Calculated properties

LDA gives Te2Se (space group R3m) a theoretical lowest direct bandgap of 0.777 eV. HSE06+D3(BJ) predicts that selenium dioxide (space group I4_1/amd) has a theoretical lowest direct bandgap of 1.008 eV. HSE06 predicts that the potassium rubidium zinc phosphide K3RbZnP2 (space group R3m) has a theoretical lowest direct bandgap of 1.645 eV. LDA predicts that InAl3Se4 (space group P63mc) has a theoretical lowest direct bandgap of 1.317 eV. GW (G0W0 from r2SCAN) gives C4H5NO4S (space group P-1) a theoretical lowest direct bandgap of 6.505 eV. LDA predicts that Hf2Pt2S3Se5 (space group Pm) has a theoretical lowest direct bandgap of 0.345 eV. r²SCAN predicts that antifluorite dimagnesium carbide (uniaxial strain ∥ [111]: +1%) has a theoretical lowest direct bandgap of 1.926 eV. r2SCAN+D3(BJ) predicts that gallium(II) sulfide (space group Cmcm) has a theoretical lowest direct bandgap of 2.282 eV. As measured, GaS (P63/mmc) has a smallest direct gap of 2.92 eV (modulated reflectance at room temperature). LDA gives barium thiosilicate (space group Ama2) (lattice parameters set to Sr2SiS4 values) a theoretical lowest direct bandgap of 2.892 eV. M06-HF gives orthorhombic bismuth selenide (space group Pnma) (biaxial ε∥ = -1.5%, (001) plane) a theoretical lowest direct bandgap of 6.017 eV. As measured, unstrained Bi2Se3 (tetradymite, R-3m) has a band gap of 0.27 eV (298 K). HSE06+D3 predicts that ZrBr2Cl (space group Amm2) has a theoretical lowest direct bandgap of 1.280 eV. HSE06+D3(BJ) predicts that C6H9N3S2 (space group P2_1) has a theoretical lowest direct bandgap of 2.765 eV and a hole conductivity effective mass (directional harmonic mean) of 2.386 m_e. HSE06 predicts that Ga3Al2As4Sb (space group Cm) (on the lattice of Ga3Al2P4Sb) has a theoretical lowest direct bandgap of 1.844 eV. r2SCAN+rVV10 predicts that Hf2SnSSe5 (space group P3m1) (ε_biax = +2% in the (0001) plane, all other strains zero) has a theoretical lowest direct bandgap of 1.468 eV. SCAN predicts that the lutetium copper oxide LuCuO2 (space group R-3m) has a theoretical lowest direct bandgap of 2.983 eV. B3PW91 gives delafossite CuInO2 (space group R-3m) a theoretical lowest direct bandgap of 2.906 eV. GW (G0W0 from r2SCAN) predicts that MgCdSeTe (space group P3m1) has a theoretical lowest direct bandgap of 2.208 eV. GGA-PBEsol gives InGa2BN4 (space group R3m) a theoretical lowest direct bandgap of 0.882 eV. HSE06 gives the cesium ytterbium selenide CsYbSe2 (space group P6_3/mmc) (remark: 4f levels left out) a theoretical lowest direct bandgap of 3.413 eV and a hole conductivity effective mass (directional harmonic mean) of 0.528 m_e. HSE06 predicts that In4AlP4Sb (space group R3m) (-1% uniaxial strain along [0001]) has a theoretical lowest direct bandgap of 0.194 eV. OFR2 gives SnHf2S2Se4 (space group P3m1) (lattice parameters set to SnPt2S2Se4 values) a theoretical lowest direct bandgap of 1.155 eV. HSE06 predicts that the barium strontium tin oxide Ba2SrSn2O7 (space group I4/mmm) (pressurized to 10 GPa) has a theoretical lowest direct bandgap of 4.992 eV. r2SCAN0 gives the lanthanum gold oxide LaAuO3 (space group Ama2) a theoretical lowest direct bandgap of 4.439 eV. TPSSh gives C8H6Se2 (space group P2_1/c) a theoretical lowest direct bandgap of 3.104 eV. DD-r2SCANH gives silver aluminum selenide (space group P3m1) a theoretical lowest direct bandgap of 2.136 eV. When AgAlSe2 (chalcopyrite, I-42d) is measured, the band gap is 2.55 eV. HSE06 predicts that As3Al2N3P2 (space group Cm) (lattice parameters set to In3Al2N3P2 values) has a theoretical lowest direct bandgap of 0.458 eV. HSE03 gives the sodium selenide Na2Se5 (space group C2/m) (strained +0.75% in shear between [001] and [010]) a theoretical lowest direct bandgap of 1.404 eV and an optical transition energy (median) of 3.192 eV. HSE06+D3 predicts that SbNS2F6 (space group C2/m) (pressurized to 2 GPa) has a theoretical lowest direct bandgap of 3.530 eV. evGW0@r2SCAN gives rock-salt yttrium nitride (space group Fm-3m) (biaxial ε∥ = -0.5%, (111) plane) a theoretical lowest direct bandgap of 1.320 eV. Experimentally, unstrained YN (Fm-3m) has a smallest direct gap of 1.45 eV (powder, optical absorption edge). LDA predicts that Pb2HgSSe2 (space group Cmc21) (remark: doubtful: the gap is so narrow that the bands may be crossed or inverted) has a theoretical lowest direct bandgap of 0.916 eV. GLLB-SC predicts that Na3Ba3Sb2Bi (space group P-62m) (+3.6% shear strain between [11-20] and [0001]) has a theoretical lowest direct bandgap of 1.865 eV. HSE06+D3 predicts that 3R-indium monoselenide (biaxial ε∥ = -1.2%, (10-10) plane) has a theoretical lowest direct bandgap of 1.192 eV, an energy difference ΔE with respect to the unstrained lattice of 1.331 meV per atom and an average of the two in-plane principal stresses (tension taken as positive) of -0.630 GPa. Experimentally, unstrained InSe (rhombohedral, R3m) has a smallest direct gap of 1.35 eV.